| Crystal | Space group | Case | Functional | Result | lab value |
|---|---|---|---|---|---|
| SiC | Pbca | (410) surface | DFT-r2SCAN | surface energy 2.49 J m⁻² | SiC (hexagonal, P63mc): mean surface energy = 3 J/m² |
| CdInPS | P3m1, no. 156 | temperature: 300 | Boltzmann equation in PET-MAD, on a structure that the potential relaxed and DFT didn't | MLIP-BTE fraction of phonon thermal conductivity arising from intermode tunneling at 300 K 0.57 %; proportion of heat-carrying phonon scattering due to 4-phonon interactions at 300 K (Peierls-Boltzmann equation, machine-learning force field) 20.1 %; cutoff MFP giving half of the total lattice thermal conductivity at 300 K by the BTE with a machine-learned force field 151.2 nm; 300 K lattice thermal conductivity (LTC) along a from the Peierls–Boltzmann equation using a machine-learned potential 15.80 W/m·K; MLIP-based phonon thermal conductivity in the b direction at 300 K from Boltzmann transport theory 15.80 W/m·K; c-axis κ_lat at 300 K from Boltzmann transport with a machine-learned force field 10.95 W/m·K | - |
| ordered Mg0.5Zn0.5S | I-42d, no. 122 | - | DFT-r2SCAN | average volume per atom 21.1 Å³ per atom | - |
| InO(NO3) | I-4 | carriers: electrons | HSE06 with spin-orbit coupling where it matters | conduction-band effective mass 0.72 m_e | - |
| YSi8O | R-3m, no. 166 | temperature: 300, mass of: Y, mass: 200.0 | Boltzmann equation in r2SCAN, with Y's mass set to 200 | share of κ_lat due to interband phonon tunnelling at 300 K (r2SCAN, Boltzmann equation, mass substitution on one element) 1.39 %; four-phonon contribution to the total scattering rate of heat-carrying phonons at 300 K with one element's mass modified (BTE, r2SCAN) 5.8 %; mean free path Λ_50 at which the normalized cumulative κ_lat reaches 0.5 (r²SCAN BTE, one element's mass modified, T = 300 K) 54.7 nm; r2SCAN phonon thermal conductivity in the a direction at 300 K from Boltzmann transport theory with one element's mass artificially altered 37.93 W/m·K; b-axis lattice thermal conductivity at 300 K (BTE, r2SCAN) with the atomic mass of one element changed 37.93 W/m·K; κ_L along c at 300 K (r2SCAN BTE, mass of one atomic species changed) 8.10 W/m·K | - |
| TaRu2 | Pnma, no. 62 | - | DFT-r2SCAN | bulk modulus 280 GPa | - |
| HfS3 | P21/m, no. 11 | - | r2SCAN+rVV10 | crystallographic density D_x 5.58 g/cm^3; atomization energy per atom 5.37 eV atom⁻¹ | density = 5.7 g/cm³ |
| Ag3Au3Ge10P12 | C2, no. 5 | - | r2SCAN+rVV10 | largest principal value of the r2SCAN BTE lattice thermal conductivity tensor at 300 K 0.58 W/m·K | - |
| Ba4YBi2TaO12 | P2/m | - | DFT-r2SCAN | formation energy from the elements -2.72 eV atom⁻¹ | - |
| B2 CoAl | Pm-3m, no. 221 | - | DFT-r2SCAN | magnetic moment per atom 0.00 μ_B/atom | - |
| LiMg4HgSi | P4/mmm, no. 123 | - | DFT-r2SCAN | crystallographic density D_x 3.98 g/cm^3; E_compound − E_competing phases 39 meV per atom; atomization energy per atom 2.15 eV atom⁻¹; DOS at the Fermi level 0.18 per eV per atom | - |
| KMn2FeO6 | C2/m, no. 12 | temperature: 300 | Boltzmann equation in r2SCAN+U | r2SCAN+U average phonon linewidth-to-frequency ratio at 300 K 1.3 %; proportion of κ_lat due to intermode phonon tunnelling at 300 K (Boltzmann transport, r²SCAN+U) 2.30 % | - |
| ordered TlLaGe0.5Si0.5O4 | P21, no. 4 | - | DFT-r2SCAN | calculated smallest valence-to-conduction band separation at the same k-point 3.97 eV | - |
| NaY2SeS2 | P63/mmc, no. 194 | start: r²SCAN | G0W0 from r2SCAN | G0W0 electron lifetime at 2 eV 2.1 fs; inelastic mean free path (IMFP) of 2 eV electrons from G₀W₀ 0.8 nm; inelastic mean free path (IMFP) of 5 eV electrons from G₀W₀ 0.5 nm | - |
| ZrNbSe2 | P-6m2, no. 187 | - | DFT-r2SCAN | bulk modulus 139 GPa | - |
| LiLuMg18Se16S4 | P3m1, no. 156 | - | DFT-r2SCAN | magnetic moment per atom 0.00 μ_B/atom | - |
| Ga4SbAs3 | P-43m | - | r2SCAN+rVV10 | formation energy from the elements -0.35 eV atom⁻¹ | - |
| Al2TeO6(130) surface | Pbcn, no. 60 | - | DFT-r2SCAN | surface energy 1.75 J m⁻² | - |
| Na5NiO4 | Pbca | - | r2SCAN+U | average volume per atom 13.4 Å³ per atom | volume = 13.64 Å³/atom (diffraction) |
| Mo4P3Te2 | R-3m | - | r2SCAN+D4 | crystallographic density D_x 7.54 g/cm^3; E_compound − E_competing phases 148 meV per atom; DOS at the Fermi level 0.39 per eV per atom | - |
| Ni6PtO8 | Fm-3m | (111) surface | r2SCAN+U | surface energy 2.01 J m⁻² | - |
| Ir3ZnGa4(112) surface | P-4n2, no. 118 | - | DFT-r2SCAN | surface energy 1.55 J m⁻² | - |
| ZrCu6Ga6(031) surface | Immm, no. 71 | - | DFT-r2SCAN | work function Φ 4.42 eV | - |
| FeNi2Cu | P4/mmm | - | DFT-r2SCAN | shear modulus 80 GPa; tensile modulus 211 GPa | - |